{"compound": "rubidium iridium oxide (Rb₄IrO₄)", "space_group": "#12", "system": "neutral vacant O site, 36-atom simulation cell", "method": "HSE06", "remark": "doubtful", "calculated widest DOS gap near the Fermi level E_F [eV]": 0.842}
{"compound": "strontium aluminum telluride (SrAl₂Te₄)", "space_group": "#97", "system": "neutral vacant Sr site, 28-atom simulation cell", "method": "HSE06", "calculated widest DOS gap near the Fermi level E_F [eV]": 2.104, "calculated occupied-unoccupied gap [eV]": 0.000}
{"compound": "wolframite-type ScTaO4", "space_group": "P2/c", "system": "Si substituting for O (next to 2 Sc and 1 Ta), 1 in 16", "method": "SOGGA", "calculated widest DOS gap near the Fermi level E_F [eV]": 1.597, "calculated occupied-unoccupied gap [eV]": 0.441}
{"compound": "ordered CdS₀.₂Se₀.₆Te₀.₂", "space_group": "#8", "system": "neutral S on the Se site (site 2 of 3), 30-atom simulation cell", "method": "HSE06", "calculated widest DOS gap near the Fermi level E_F [eV]": 0.766, "calculated occupied-unoccupied gap [eV]": 0.766}
{"compound": "manganese aluminum fluoride (MnAlF₅)", "space_group": "#63", "method": "evGW@r2SCAN", "calculated widest DOS gap near the Fermi level E_F [eV]": 9.246, "calculated occupied-unoccupied gap [eV]": 9.246}
{"compound": "Hf₃SnS₄Se₄", "space_group": "#156", "method": "HSE06+D3(BJ)", "calculated widest DOS gap near the Fermi level E_F [eV]": 1.314, "calculated occupied-unoccupied gap [eV]": 1.314}
{"compound": "Na₂LaSbTe₄", "space_group": "#10", "system": "Bi replacing Te (next to 1 La, 3 Na and 2 Sb), 1-in-16 replacement", "method": "RS-DDH", "calculated widest DOS gap near the Fermi level E_F [eV]": 0.824, "calculated occupied-unoccupied gap [eV]": 0.361, "total spin magnetic moment of the cell [μ_B]": 1, "largest on-site spin moment [μ_B]": 0.314}
{"compound": "In₇P₂As₄Sb", "space_group": "#1", "method": "HSE06", "remark": "doubtful: the run may have ended in a false, metastable or unconverged electronic or spin state", "calculated widest DOS gap near the Fermi level E_F [eV]": 0.213}
{"compound": "Ruddlesden-Popper Sr₂TiO₄", "space_group": "#139", "system": "Cd replacing Sr, 1-in-10 replacement", "method": "HSE06", "calculated widest DOS gap near the Fermi level E_F [eV]": 3.604, "calculated occupied-unoccupied gap [eV]": 3.604, "observed": "undoped Sr2TiO4 (I4/mmm): band gap = 3.5 eV (powder, UV-Vis against BaSO4)"}
{"compound": "K₅PdO₂Br", "space_group": "#123", "system": "Sr replacing K (10-fold site), 1-in-20 replacement", "method": "PBEsol", "remark": "doubtful: the moment doesn't fit the electron count, so bands are partly filled on this k-mesh", "calculated widest DOS gap near the Fermi level E_F [eV]": 0.307, "calculated occupied-unoccupied gap [eV]": 0.000}
{"compound": "zirconium molybdenum oxide (ZrMoO₄)", "space_group": "#141", "method": "HSE06", "calculated widest DOS gap near the Fermi level E_F [eV]": 2.950, "calculated occupied-unoccupied gap [eV]": 2.950, "largest on-site spin moment [μ_B]": 1.454}
{"compound": "Ni4ZnO5", "space_group": "C2/m", "system": "neutral Zn-on-Ni antisite (site 1 of 2), 30-atom cell", "method": "HSE06", "remark": "not the ground state", "calculated widest DOS gap near the Fermi level E_F [eV]": 3.290, "calculated occupied-unoccupied gap [eV]": 3.290, "total spin magnetic moment of the cell [μ_B]": 22, "largest on-site spin moment [μ_B]": 1.735}